Computed values

Formula, Symmetry, Case, Method, Remark, Result, experiment
cubic SrTiO3, "Pm-3m, #221", "neutral Ti vacancy (VTi), calculated in a cell of 40 atoms", LDA, "doubtful: the moment doesn't fit the electron count, so bands are partly filled on this k-mesh", calculated widest gap in the density of states around EF 1.632 eV; calculated electronic gap between occupied and empty levels 0.000 eV, "SrTiO3 (Pm-3m): band gap 3.26 eV (an indirect gap, at a low temperature, by optical absorption, on a single crystal)"
Li4PCl, "R-3m, #166", "(11-20) slab, 8.4 Å thick layer", PBE0@PBE, -, electron affinity (EA) 2.0 eV, -
WMoS2Se2, "P-6m2, #187", "As at the Se position (AsSe), 1/8 substitution", r2SCAN+D3(BJ), -, a-axis lattice constant 3.236 angstrom; lattice constant c 12.64 angstrom; mean dopant–neighbour distance over the 3 closest atoms 2.533 angstrom; atomic volume change ΔΩ/Ω0 -0.233 %, -
TaP4, "C2/c, #15", "(001) slab, 8.3 Å thick layer", PBE, -, work function φ 5.1 eV, -
BaCaAl4, Pmmm, "neutral Al interstitial, 24-atom cell", PBEsol, -, DOS within ~0.4 eV of EF 0.530 states/eV per atom, -
NbTiN2, P-3m1, -, r2SCAN, -, DOS within ~0.2 eV of EF 0.692 states/eV per atom; Fermi-surface average of vF 3.067 10⁵ m/s, -
PtNiTe2, "R3m, #160", "neutral Ni antisite on the Pt site (NiPt), biaxially strained by +1.5% in the (0001) plane, cell of 28 atoms", rev-vdW-DF2, -, mean outward NN displacement Δr around the defect -0.103 angstrom; max. displacement of host atoms 0.158 angstrom, -
InSc2N3, "Amm2, #38", "Zn at the In position (ZnIn) (site 1 of 2), 1/4 substitution", MACE-MPA-0 (machine-learned potential), -, substitution energy E_sub 0.3 eV, -
ordered WS0.5Se1.5, "P3m1, #156", "neutral S vacancy (VS), 24-site supercell, all Δμ = 0 relative to the elemental phases", MACE-MPA-0+D3(BJ) (machine-learned potential), -, ΔEf 3.7 eV, -
LiAlO2, P41212, "(001) surface, 9.4 Å film", PBEsol, -, ionization potential (IP) 6.3 eV, -
ZrTiGeSi3, "C2, #5", "(100) slab, 4.3 Å thick layer", PBEsol, -, mean NN distance 2.492 angstrom; extent of the slab's atomic coordinates along the surface normal 2.422 angstrom; shortest nearest-neighbor distance 2.412 angstrom, -
KTaO3, "P4mm, #99", -, r2SCAN, -, cell volume per atom 13 Å³/atom, "KTaO3 (Pm-3m): volume 12.69 Å³/atom (298 K, diffraction)"